DFT results

W2MoSi6 [C222], -1.2% biaxial strain in the (100) plane / WC / computed E<sub>gap</sub>: 0.0 eV
GaInAsSb [Cm] / DFT (LDA) / computed E<sub>gap</sub>: 0.0 eV
Zr2TiMoN4 [I-4m2], -1% biaxial strain in the (001) plane / DFT-PBEsol / computed E<sub>gap</sub>: 0.0 eV
Mg2SnSiN4 [I-4] / PBEsol+D3(BJ) / computed E<sub>gap</sub>: 2.2 eV
Ru<sub>6</sub>MoNb [P4/mmm], (001) biaxial strain, ε<sub>∥</sub> = +3%, ε<sub>⊥</sub> = 0 / DFT-PBE / computed E<sub>gap</sub>: 0.0 eV
Lu<sub>2</sub>NAs [P3m1] / PBE0@PBE / computed E<sub>gap</sub>: 2.2 eV
SnHfO<sub>4</sub> [R-3m], at 20 GPa / HSE06@PBE / computed E<sub>gap</sub>: 4.7 eV
NaNO2 [Imm2] / DFT (r2SCAN) / computed E<sub>gap</sub>: 2.8 eV; vs lab value: optical gap 3.14 eV (293.15 K, optical absorption edge)